Computed values

1. orthorhombic Ba2 Bi2 Zn1 (Ibam, No. 72): r²SCAN volume 38.0 Å³ per atom [experiment: volume 36.96 Å³/atom (200 K, diffraction)]
2. Cd2BiCl (R3m): WC volume 33.7 Å³ per atom
3. trigonal C1 N1 Nb1 W1 (P3m1, No. 156), P = 12 GPa: GGA-PBEsol volume 10.3 Å³ per atom
4. rhombohedral Nb1 O12 Ru1 Sr8 (R-3, No. 148): r²SCAN volume 15.1 Å³ per atom
5. rhombohedral Hf1 Se6 Sn1 Zr1 (R-3, No. 148), R-3 ordering, 0% unlike pairs: HSE06+D3 volume 26.3 Å³ per atom
6. FeCo4Ni3 (Pmm2): GGA-PBEsol volume 10.5 Å³ per atom
7. CuGe4Se3Te2 (I4mm): DFT-LDA volume 21.9 Å³ per atom
8. CeRuAsO (P4/nmm): MS1 volume 16.8 Å³ per atom
9. triclinic S1 Se2 Te2 Zn5 (P1, No. 1), P1 ordering, 50% unlike pairs: PET-OMAD-S (machine-learned potential) volume 23.8 Å³ per atom
10. monoclinic La4 Se3 Si3 Y2 (C2/m, No. 12): GGA-PBEsol volume 26.9 Å³ per atom
11. trigonal Bi3 Sb2 Sc1 Se9 (P3m1, No. 156): DFT-LDA volume 26.0 Å³ per atom
12. rhombohedral Pb7 S1 Te6 (R-3m, No. 166), P = 2 GPa: GFN1-xTB (tight binding) volume 28.4 Å³ per atom
13. Ti2MnIr2PdAl2 (P-4m2), +1.6% biaxial strain in the (001) plane: r²SCAN volume 14.1 Å³ per atom
14. tetragonal Ag1 Mo1 Zr2 (P4/mmm, No. 123): DFT-LDA volume 18.3 Å³ per atom
15. Mo2C (Pbcn), +1% biaxial strain in the (100) plane: MACE-MPA-0 (machine-learned potential) volume 12.5 Å³ per atom
16. orthorhombic Co3 Fe1 Mn1 Ni3 (Cccm, No. 66), (001)-plane biaxial strain: -2%: r²SCAN volume 11.0 Å³ per atom